GGA-PBEsol run on orthorhombic BaAg₂GeS₄ (I222, No. 23), neutral point defect Ag_Ba, supercell of 32 atoms finished: calculated largest energy gap near the Fermi level = 0.566 eV, calculated ε(lowest unoccupied) − ε(highest occupied) = 0.000 eV; vs experiment: undoped BaAg2GeS4 (I-42m): band gap = 2.02 eV (powder, UV-Vis-NIR diffuse reflectance)